Calculated properties

We ran DFT-PBE on As substituting for Se (site 3 of 4) in MgZn4SSe4 (Cm) (1 in 12) and found that its lattice constant a is 6.982 angstrom, its unit-cell edge length b is 4.036 angstrom, its lattice parameter c is 16.88 angstrom, its average bond length at the dopant site (4 nearest neighbors) is 2.521 angstrom and its change in average atomic volume is 0.129 %.
We ran DFT-PBE on a phosphorus-for-nitrogen substitution in rocksalt HfN (Fm-3m) (1 in every 16 substituted) and found that its lattice constant a is 4.598 angstrom, its average bond length at the dopant site (6 nearest neighbors) is 2.431 angstrom and its change in average atomic volume is 3.353 %.
In experiments on MgS (Fm-3m), a = 5.19 Å (cF8) and the density is 2.68 g/cm³ (pycnometry). We ran DFT-PBEsol on niningerite (MgS) and found that its lattice constant a is 5.180 angstrom, its volumetric mass density is 2.694 g/cc, its mean nearest-neighbor separation is 2.590 angstrom and its shortest interatomic distance d$_{min}$ is 2.590 angstrom.
When a sulfur-for-selenium substitution (site 1 of 3) in NbMoSe$_3$Te (P3m1) (1 in every 12 substituted) is calculated with r2SCAN+D3(BJ), the lattice constant a is 3.421 angstrom, the lattice parameter c is 13.20 angstrom, the average bond length at the dopant site (3 nearest neighbors) is 2.438 angstrom and the change in average atomic volume is -0.633 %.
We ran DFT-PBEsol on Ga substituting for Al (site 4 of 5) in InAl5N6 (Cm) (1 in 10) and found that its lattice constant a is 16.61 angstrom, its unit-cell edge length b is 3.174 angstrom, its lattice parameter c is 5.138 angstrom, its average bond length at the dopant site (4 nearest neighbors) is 1.978 angstrom and its change in average atomic volume is 0.660 %.
We ran DFT-PBEsol on a hafnium-for-lutetium substitution in LuN (I4/mmm) (-0.8% equibiaxial strain parallel to (001), Hf doping level 6.25%) and found that its lattice constant a is 3.296 angstrom, its lattice parameter c is 4.687 angstrom, its average bond length at the dopant site (6 nearest neighbors) is 2.259 angstrom and its change in average atomic volume is -0.572 %.
We ran DFT-PBE on a zinc-for-cobalt substitution in ε-CoSi (1 in every 16 substituted) and found that its lattice constant a is 4.456 angstrom, its average bond length at the dopant site (13 nearest neighbors) is 2.591 angstrom and its change in average atomic volume is 1.793 %.
We ran DFT-PBE on a platinum-for-ruthenium substitution in RuNiSi$_4$ (Cmmm) (biaxially strained by +3% in the (110) plane ({100} in cubic notation), substituted fraction 1/4) and found that its lattice constant a is 5.323 angstrom, its unit-cell edge length b is 5.655 angstrom, its lattice parameter c is 5.846 angstrom, its average bond length at the dopant site (8 nearest neighbors) is 2.526 angstrom and its change in average atomic volume is 0.714 %.
When Al2Cu (I4/mcm) is measured, a = 6.062, c = 4.89 Å (tetragonal). When θ-Al$_2$Cu is calculated with DFT-r2SCAN, the lattice constant a is 5.987 angstrom and the lattice parameter c is 4.815 angstrom.
Experimentally, CaSnSiO5 (C2/c) has a = 6.668 Å (X-ray diffraction, on the paper's own axes). When malayaite (CaSnSiO$_5$) is calculated with DFT-PBEsol, the lattice constant a is 6.686 angstrom, the unit-cell edge length b is 8.906 angstrom and the lattice parameter c is 7.171 angstrom.
In experiments on Si (Fd-3m), a = 5.431 Å (α, cF8, 298 K) and the density is 2.33 g/cm³ (diamond type). We ran DFT-PBE on Si and found that its lattice constant a is 5.475 angstrom, its volumetric mass density is 2.273 g/cc, its mean nearest-neighbor separation is 2.371 angstrom and its mean Si–neighbor distance (4 nearest neighbors) is 2.371 angstrom.
When a silicon-for-arsenic substitution in ordered Cu$_2$Sb$_{0.5}$As$_{0.5}$ (P4mm) (1 in every 4 substituted) is calculated with DFT-PBEsol, the lattice constant a is 3.850 angstrom, the lattice parameter c is 5.943 angstrom, the average bond length at the dopant site (9 nearest neighbors) is 2.559 angstrom and the change in average atomic volume is -0.929 %.
When Ga substituting for Pt in pyrite-type PtSb2 (Pa-3) (1 in 8) is calculated with DFT-PBEsol, the lattice constant a is 6.496 angstrom, the average bond length at the dopant site (6 nearest neighbors) is 2.765 angstrom and the change in average atomic volume is 1.684 %.
We ran DFT-PBEsol on a fluorine-for-oxygen substitution (site 2 of 4) in PbCaTi$_2$O$_6$ (Pmm2) (F doping level: 8.33%) (remark: doubtful: the cells may differ in a second way, such as a distortion that only some of them made, so their differences needn't come from the stated change) and found that its lattice constant a is 3.897 angstrom, its unit-cell edge length b is 7.814 angstrom, its lattice parameter c is 3.869 angstrom, its average bond length at the dopant site (2 nearest neighbors) is 2.127 angstrom and its change in average atomic volume is -6.693 %.
Experimentally, WO3 (P4/ncc) has a = 5.288, c = 7.863 Å (diffraction). Experimentally, WO3 (P21/c) has a density of 7.27 g/cm³ (X-ray density). When tetragonal WO$_3$ (P4/ncc) is calculated with DFT-PBE, the lattice constant a is 5.340 angstrom, the lattice parameter c is 7.970 angstrom, the volumetric mass density is 6.775 g/cc, the mean nearest-neighbor separation is 1.842 angstrom and the shortest interatomic distance d$_{min}$ is 1.769 angstrom.
When MgZn$_2$O$_3$ (C2/m) is calculated with DFT-PBEsol, the lattice constant a is 15.61 angstrom, the unit-cell edge length b is 3.009 angstrom and the lattice parameter c is 5.203 angstrom.
When a carbon-for-nitrogen substitution (site 1 of 2) in beta-Ge$_3$N$_4$ (P6$_3$/m) (1 in every 16 substituted) is calculated with DFT-PBE, the lattice constant a is 8.185 angstrom, the lattice parameter c is 3.107 angstrom, the average bond length at the dopant site (3 nearest neighbors) is 1.917 angstrom and the change in average atomic volume is 1.242 %.
We ran DFT-PBEsol on a tin-for-aluminum substitution in D03-ordered Fe$_3$Al (Sn doping level: 12.5%) and found that its lattice constant a is 5.715 angstrom, its average bond length at the dopant site (8 nearest neighbors) is 2.540 angstrom and its change in average atomic volume is 1.513 %.
We ran DFT-r2SCAN on Sb substituting for Si (site 2 of 6) in SnGeSi3 (R3m) (1 in 18) and found that its lattice constant a is 4.080 angstrom, its lattice parameter c is 49.60 angstrom, its average bond length at the dopant site (4 nearest neighbors) is 2.664 angstrom and its change in average atomic volume is 1.987 %.
When an arsenic-for-selenium substitution (next to 4 Zn) in MgZn$_4$Se$_3$Te$_2$ (Cm) (As doping level: 16.7%) is calculated with DFT-r2SCAN, the lattice constant a is 13.86 angstrom, the unit-cell edge length b is 4.108 angstrom, the lattice parameter c is 10.30 angstrom, the average bond length at the dopant site (4 nearest neighbors) is 2.404 angstrom and the change in average atomic volume is -0.357 %.
We ran DFT-PBE on an antimony-for-zinc substitution in Zn$_2$SiO$_4$-II (1 in every 8 substituted) and found that its lattice constant a is 7.324 angstrom, its lattice parameter c is 6.453 angstrom, its average bond length at the dopant site (4 nearest neighbors) is 2.275 angstrom and its change in average atomic volume is 4.587 %.
As measured, InSe (R3m) has a = 4.015 Å (rhombohedral). We ran PBE+D3(BJ) on γ-InSe (R3m) and found that its lattice constant a is 4.039 angstrom and its lattice parameter c is 24.90 angstrom.
Measurements on TiRu (Pm-3m) find a = 3.06 Å (CsCl type). We ran DFT-PBE on B2 TiRu (Pm-3m) and found that its lattice constant a is 3.081 angstrom, its volumetric mass density is 8.460 g/cc, its mean nearest-neighbor separation is 2.668 angstrom and its shortest interatomic distance d$_{min}$ is 2.668 angstrom.
When PtInAl (F-43m) is calculated with DFT-PBE, the lattice constant a is 6.233 angstrom, the volumetric mass density is 9.242 g/cc, the mean nearest-neighbor separation is 2.699 angstrom and the shortest interatomic distance d$_{min}$ is 2.699 angstrom.